We ran DFT-HSE06 on CoNiP [P4/nmm] and found that its E_form is -0.40 eV atom⁻¹. When O4SnV [Cmmm] is calculated with DFT-HSE06, the average volume per atom is 10.8 A^3/atom. When TaNb5Mo4Rh2 [I4/mmm] is calculated with r2SCAN+SOC, the E_form is -0.24 eV atom⁻¹. We ran r2SCAN+D3(BJ) on BiIS [P21/m] (on the lattice of BiSBr) and found that its minimum optical phonon frequency ω_min at the Γ point (imaginary modes negative) is 48.08 cm-1. We ran r2SCAN-L on MgRhRuTi [F-43m] and found that its E_form is -0.56 eV atom⁻¹. In experiments on Co2Zr (Fd-3m), the formation enthalpy is -107 kJ/mol (298 K, direct synthesis calorimetry). When C15 Co2Zr is calculated with TM, the E_form is -0.29 eV atom⁻¹. We ran DFT-r2SCAN on Co4Fe6NiPt [C2/m] (remark: doubtful: it relaxed to a cell whose proportions differ from the given one's by over 8%) and found that its net magnetization is 2.23 μ_B/atom. When AlCuRh [P-3m1] is calculated with DFT-r2SCAN, the ρλ product along [001] is 11.04 10⁻¹⁶ Ω m².